PET-OMat-S (machine-learned potential) run on rosiaite (lead metaantimonate) finished: volume = 15.3 Å³ per atom [experiment: volume 14.49 Å³/atom (diffraction)]
r2SCAN run on C15 ZrZn2 (Fd-3m, cubic), [001] axis strained uniaxially by -3% finished: D(E) averaged from about 0.2 eV below to about 0.2 eV above EF = 1.180 states/eV per atom, ΔE vs. the undeformed cell = 7.256 meV per atom, uniaxial stress (tension positive) = -4.714 GPa
PBEsol run on SrCd2As2 (P-3m1) finished: stiffness matrix element C33 = 85.30 GPa, stiffness matrix element C44 = 26.27 GPa, Poisson's ratio from the Hill-averaged bulk and shear moduli = 0.260, longitudinal wave velocity of the polycrystalline aggregate = 3.938 km s⁻¹, vt (polycrystal) = 2.244 km s⁻¹, θD from the mean sound velocity = 253.7 K
r2SCAN0 run on MgTiSe3 (R-3, rhombohedral) finished: calculated minimum vertical band gap = 2.315 eV
PET-OMat-S (machine-learned potential) run on GaAlPSb (Pmm2, orthorhombic) (remark: without LO-TO splitting) finished: highest-frequency Γ mode without LO–TO splitting = 381 1/cm
r2SCAN run on TaMoN (R3m) finished: bulk resistivity × MFP, directional mean = 10.35 10⁻¹⁶ Ω m², basal-plane ρλ = 10.60 10⁻¹⁶ Ω m², ρλ product along [001] = 9.873 10⁻¹⁶ Ω m², Poisson's ratio from the Hill-averaged bulk and shear moduli = 0.411, longitudinal wave velocity of the polycrystalline aggregate = 5.431 km s⁻¹, vt (polycrystal) = 2.113 km s⁻¹
LDA run on LaBi3 (Pm-3m, cubic) finished: volume = 29.3 Å³ per atom
GFN1-xTB (tight binding) run on RuO2 (P42/mnm), -1% uniaxial strain along [001] finished: volume = 10.5 Å³ per atom [experiment: unstrained RuO2 (P42/mnm): volume 10.45 Å³/atom (diffraction)]